Computed values

α-GeTe (space group R3m, rhombohedral) was studied in r²SCAN+rVV10, where its formation energy relative to the convex hull equals 24 meV per atom, its E_coh per atom equals 3.33 eV/atom, its volumetric mass density equals 6.12 g/cc and its spin-orbit-corrected formation energy per atom equals -0.038 eV/atom. Measurements on it find a cohesive energy of 589 kJ/mol (heats of formation), a density of 6.17 g/cm³ (single crystal, 298 K) and a formation enthalpy of -49.6 kJ/mol (at 298 K).
Within r²SCAN+rVV10, LaSbOTe2 (space group P4/nmm) is found to have an enthalpy of formation of -1.7 eV/atom.
The (111) surface of rock-salt YbS (space group Fm-3m) (ending in half a plane of S over Yb) was studied in r2SCAN, where its direction-averaged surface stress (tensile positive) equals -0.6 N/m.
Within r2SCAN, the Ir_Ti + Ti_Ir antisite pair in L12 Ir3Ti (charge: 0) is found to have a ΔE for site exchange of a nearby atom pair of 2.39 eV.
Within r²SCAN with HSE06 band edges, a substitutional Co impurity at the Cu site in Cu2CaS2 (space group P-3m1, trigonal) (remark: further charges may be stable) is found to have a PL FWHM (300 K, electron capture, initial charge +1) of 0.26 eV.
The (001) facet of FeMoWB2 (space group Imm2, orthorhombic) (top layer FeB2, then W) was studied in r2SCAN, where its work function Φ equals 4.6 eV.
The (010) facet of Pr(HPO3)(H2PO2)·2H2O (space group P212121, orthorhombic) (top layer HO, then H) was studied in r²SCAN+rVV10, where its surface formation energy equals 0.5 J/m².
N on Se's site in MgZn7Se8 (space group F-43m) (site 16e at 0.13 0.13 0.13) was studied in r²SCAN with HSE06 band edges (remark: further charges may be stable), where its (0/-) acceptor level above the valence band equals 0.17 eV and its (0/-) acceptor level below the conduction band equals 2.33 eV.
A Sb-on-Cd antisite in CdSbS2Cl (space group Pnma, orthorhombic) was studied in r²SCAN with HSE06 band edges (remark: further charges may be stable), where its zero-phonon line for electron capture in charge state +3 equals 1.93 eV, its reorganisation energy λ for electron capture by a centre of charge +3 equals 0.49 eV, its average phonon energy for electron capture in charge state +3 equals 33 meV, its Huang–Rhys factor (lower bound) for electron capture in the +3 charge state equals 14.5, its classical nonradiative multiphonon (NMP) barrier for electron capture in charge state +3 equals 1.07 eV and its PL band maximum ħω_max for radiative capture of a CBM electron in charge state +3 equals 1.44 eV.
Within r²SCAN with HSE06 band edges, Li in an interstitial position in MgSO4·H2O (space group C2/c, monoclinic) (in the growth that favours it most) (remark: further charges may be stable) is found to have an E_form (EF at midgap) of 1.52 eV.
Within r2SCAN, the (111) facet of L21 AlMnPd2 (top layer Mn, then Pd) is found to have a work function Φ of 3.7 eV.
Within PBE0, a substitutional Hf impurity at the La site in hexagonal La2O3 is found to have a (+/-) transition level above the valence band of 5.29 eV.
The (101) surface of Zr4Co4Ge7 (space group I4/mmm) (ending in Zr2Ge2 over 2 Co) was studied in r2SCAN, where its work function Φ equals 3.9 eV.
The (0001) facet of Al7Ag2Ca2Sr (space group R-3m, rhombohedral) (top layer a half-occupied layer of Al, then Ca) was studied in r2SCAN, where its outward relaxation of surface Al atoms relative to the slab center equals -0.16 Å.
The (10-14) facet of GaCaGe (space group P63/mmc, hexagonal) (top layer Ga, then Ge, Ge, Ga and 4 Ca) was studied in r2SCAN, where its surface formation energy equals 0.7 J/m².
Within r²SCAN+rVV10, BN (space group P63/mmc) is found to have a formation energy relative to the convex hull of 14 meV per atom, an E_coh per atom of 6.94 eV/atom and a volumetric mass density of 2.17 g/cc. In experiments on it, the cohesive energy is 6.6 eV per atom (hexagonal) and the density is 2.27 g/cm³ (h-BN).